Compound	Space group	Case	Method	Remark	Result	lab value
terbium nickel carbide TbNiC2	Amm2	(1 0 0) surface	RPBE	-	RPBE E_ads(N2, molecular) -1.25 eV	-
Mg-Ir-Pt compound MgIrPt2	P4/mmm	(1 1 1) surface	r²SCAN	-	surface energy 1.71 J/m2	-
Y-Co-In compound YCo4In	F-43m	-	PBE	-	formation energy -0.13 eV atom⁻¹	-
baddeleyite-type NbON	P21/c	-	HSE06	-	calculated direct gap E_g^dir 2.88 eV	NbON (P21/c): optical gap = 2.1 eV (at an unstated temperature, on a film)
Ti on BeTe-capped GaAs(110) (cap thickness: 2 atomic layers)	-	-	PBE	-	n-type SBH 1.07 eV; interfacial work of separation 0.641 J/m2	-
ZnTe doped to 10^18.3 cm⁻³ with arsenic, grown at 1000 °C in 10^−1 bar of hydrogen with the anion chemical potential a fraction 0.45 of the way from the anion-poor to the anion-rich limit, and subsequently annealed at 500 °C	-	-	HSE (33% exact exchange) defect and phase energies in mass action	in holes, at the solubility limit	common logarithm of the doping limit per cubic centimetre 19.47	-
bismuth cobalt tungsten oxide Bi3CoWO9	P21	-	r²SCAN+U	-	calculated direct gap E_g^dir 1.55 eV	-
PbHF13As2	P21/c	-	r²SCAN	-	net magnetic moment μ 0.00 μB/atom	-
Ge, doped with 10^20.05 cm⁻³ Ga and 10^20 cm⁻³ Sn, grown at 700 °C	-	-	r²SCAN	-	log₁₀ of the free-hole density n_h in cm⁻³ 20.05; acceptor energy level 0.00847 eV	-
HfO2: monoclinic HfO2 with 1 Ag, 2 N and 1 H added, and 3 O removed, structure add70f	-	-	PBEsol	-	ΔE vs. initial structure 0.29 eV	-
copper mercury gallium chloride Cu5Hg2Ga5Cl24	P2	no spin	r²SCAN	-	density ρ 3.41 g/cm3; atomisation energy per atom 2.82 eV atom⁻¹	-
ruthenium germanide RuGe	Pm-3m	-	r²SCAN	-	density ρ 10.58 g/cm3; energy relative to competing phases 59 meV per atom; atomisation energy per atom 5.29 eV atom⁻¹; N(E_F) 0.20 per eV per atom	-
4H-SiC with aluminum doping of 10^18.4 cm⁻³ for a growth temperature of 1625 °C and an anion share of 0.9	-	-	HSE06 defect energies in mass action	in holes, at the solubility limit	common logarithm of the doping limit per cubic centimetre 18.30	-
rhombohedral BaCeO3	R-3c	-	r²SCAN	-	net magnetic moment μ 0.00 μB/atom	-
double perovskite ScBa2SbO6	-	-	r²SCAN	-	G 101 GPa; elastic modulus (E) 248 GPa	-
Ba-Sr-Pt-Hg compound BaSrPtHg	F-43m	-	r²SCAN, with faces that a learned potential relaxed and DFT didn't	-	5 nm particle formation energy from slabs optimized with a machine learning potential rather than DFT -0.484 eV atom⁻¹	-
sodium lithium molybdenum oxide NaLiMoO4	P4122	-	r²SCAN	-	net magnetic moment μ 0.00 μB/atom	-
BeCN2	Cmc21	(1 1 0) surface	r²SCAN+rVV10	-	ionization potential (IP) 5.64 eV	-
lanthanum rhodium boride LaRh3B2	C2/m	(1 0 -1) surface	r²SCAN	-	WF 3.76 eV	-
thallium indium chloride TlInCl6	C2/m	-	HSE06	-	calculated E_g 3.06 eV	-
TlAlO2	Ima2	(110) surface	HSE06, with the vacuum from r²SCAN	-	E_vac − E_VBM (HSE06) 5.73 eV; HSE06 electron affinity 2.06 eV	-
barium yttrium copper telluride BaYCuTe3	Cmcm	-	r²SCAN+rVV10	-	formation energy -1.48 eV atom⁻¹	-
Ac2O6S	C2/c	-	r²SCAN	-	formation energy -2.95 eV atom⁻¹	-
CdAlI4	P-1	-	HSE06+D3	-	net magnetic moment μ 0.00 μB/atom	-